monoclinic Ag₂In₂Te₃S in C2, no. 5
functional: r2SCAN+rVV10
ΔE for the lowest-energy site swap of two unlike atoms: 0.87 eV

tetragonal ScNi₂Si₂ (scandium nickel silicide) in I4/mmm, no. 139, (103) surface plane
functional: DFT (r2SCAN)
ΔE_ads of undissociated H₂O at the r²SCAN level: -0.79 eV

triclinic CaGe₂B₂O₈ in P1̄, no. 2
functional: hybrid DFT (HSE06)
theoretical minimum vertical gap between the valence and conduction bands: 5.85 eV

monoclinic Sc₅TeSe₅ in C2/m, no. 12
functional: DFT (r2SCAN)
enthalpy of formation: -1.79 eV per atom

orthorhombic HgBe₁₅Se₈S₈ in Fmm2, no. 42
functional: r2SCANh
theoretical VBM–CBM gap: 3.39 eV

tetragonal Li₂ZnSnO₄ (lithium zinc tin oxide) in I4̄m2, no. 119, (100) surface plane
functional: PET-MAD, on structures that it relaxed and DFT didn't
remark: on (100), N next to Sn, H to O
co-adsorption energy of neighbouring NH₃ fragments from a machine-learning interatomic potential at its own optimised geometries: -0.58 eV

rhombohedral Mn₆Fe₇ intermetallic in R3̄m, no. 166
functional: a learned potential, on slabs that it relaxed and DFT didn't
mean surface energy γ of the equilibrium morphology (slabs relaxed by ML force field, not by DFT): 2.335 J/m2
surface area share of the dominant form in the equilibrium morphology (slabs relaxed by ML potential, not DFT): 18 %
Wulff shape flatness (MLIP-relaxed slabs, no DFT relaxation): 1.01
elongation of the Wulff construction from slabs optimized with a machine learning interatomic potential but not with DFT: 1
Wulff shape sphericity (MLIP-relaxed slabs, no DFT relaxation): 0.99

La₄Ga₂O₉ cuspidine (111̄)
functional: DFT (r2SCAN)
surface energy γ: 1.00 J/m2

BaS3 in P21212
functional: r2SCAN+rVV10
theoretical VBM–CBM gap: 1.24 eV
experiment: BaS3 (P-421m): band gap = 2.51 eV (nanostructure, diffuse reflectance)

orthorhombic Hf₄₄PtB₉₀ (hafnium platinum boride) in Cmmm, no. 65
functional: DFT (r2SCAN)
theoretical VBM–CBM gap: 0.00 eV

tetragonal MnAlSi (manganese aluminum silicide) in I4mm, no. 107
functional: DFT (r2SCAN)
mass density: 5.13 g cm⁻³
cohesion energy: 4.12 eV per atom

orthorhombic DyNiGe (dysprosium nickel germanide) in Pnma, no. 62, (101) surface plane
functional: DFT (r2SCAN)
remark: on (101), C next to Dy, H to Dy and Ni
kinetic barrier to dissociation of surface-bound CH₄ with the r2SCAN meta-GGA: 0.81 eV
activation barrier Ea for dissociative adsorption of CH₄(g) calculated with the r2SCAN functional: 0.563 eV
r2SCAN dissociative adsorption energy of CH₄ (adjacent fragments): 0.18 eV
r2SCAN transition-state energy for CH₄ dissociation: 0.56 eV

BaCd2O3 in Pmmn, (031) surface
functional: DFT (r2SCAN)
surface energy γ: 0.84 J/m2

L12 trinickel silicide
functional: DFT (r2SCAN)
root-mean-square band velocity at EF: 1.66 10⁵ m/s
ωp,a: 1.96 eV
Drude plasma frequency for E ∥ b: 1.96 eV
plasma frequency ωp along c: 1.96 eV

tetragonal Nb₄VSi₃ (niobium vanadium silicide) in I4/mcm, no. 140
functional: DFT (r2SCAN)
V/N: 15.3 Å³/atom

wurtzite-derived zinc silicon nitride
functional: r2SCAN (on a learned potential's structures, which DFT didn't relax again where its forces were small, with any size correction from that potential's own relaxations)
lowest energy barrier for long-range migration of interstitial Cu: 0.528 eV

orthorhombic CdZn₃O₄ (cadmium zinc oxide) in Pmn2₁, no. 31, (110) surface plane
functional: DFT (r2SCAN)
surface energy γ: 1.07 J/m2

LiZnP in F-43m
functional: DFT (r2SCAN)
high-frequency dielectric constant ε∞ (r2SCAN): 8.77

hexagonal SrNiO3 in P63/mmc
functional: r2SCAN+U
enthalpy of formation: -1.85 eV per atom

orthorhombic V₂B₃ (vanadium boride) in Cmcm, no. 63, (170) surface plane
functional: DFT (r2SCAN)
E_vac − EF: 4.70 eV

rhombohedral ZnMnTi₂O₆ (zinc manganese titanium oxide) in R3, no. 146
functional: r2SCAN+U
maximum on-site magnetic moment: 4.13 μB
μ0M: 0.00 T
E(lowest non-FM order) − E(FM): -6 meV per magnetic atom

NaTi2(AsO4)3 in R-3c, neutral O vacancy
functional: DFT (r2SCAN)
ΔM_tot per vacancy: 0.00 μB

hexagonal SmMgPt intermetallic in P6̄2m, no. 189
functional: RPBE
remark: −0.91 eV on another face
adsorption energy of NH₂ calculated with the RPBE functional: -1.16 eV

tetragonal ZrPd₅Te (zirconium palladium telluride) in P4/mmm, no. 123
functional: DFT (r2SCAN)
theoretical VBM–CBM gap: 0.00 eV

SrPt2As2 in P21/c, (10-1) surface
functional: DFT (r2SCAN)
surface energy γ: 0.68 J/m2

orthorhombic Zr₃BiN (zirconium bismuth nitride) in Cmcm, no. 63
functional: DFT (r2SCAN)
V/N: 19.0 Å³/atom

glaserite-type Rb₃YV₂O₈
functional: DFT (r2SCAN)
incompressibility: 49 GPa

monoclinic Fe₇Si₄O₁₆ (102) in P2₁/c, no. 14
functional: DFT (r2SCAN)
surface energy γ: 0.85 J/m2

Cs2GeCl6 in Fm-3m
functional: r2SCANh
theoretical minimum vertical gap between the valence and conduction bands: 3.47 eV
mass density: 3.32 g cm⁻³
energy relative to the most stable decomposition products: -47 meV per atom
experiment: density = 3.45 g/cm³ ((NH4)2PtCl6 type, single crystal)

tetragonal Fe₁₁Ru₅ intermetallic in P4/mmm, no. 123
functional: DFT (r2SCAN)
V/N: 12.6 Å³/atom

Cd4ZnO5 in R3m
functional: DFT (r2SCAN)
enthalpy of formation: -1.22 eV per atom

Mg7Cd in P-6m2
functional: DFT (r2SCAN)
elongation of the crystal's equilibrium form: 1
particle flatness (Wulff model): 1.08
surface area fraction of the dominant form on the equilibrium crystal shape: 42 %
weighted surface energy of the Wulff shape: 0.68 J/m2
formation energy ΔEf for a 5 nm crystallite: 0.093 eV per atom
ECS sphericity: 0.93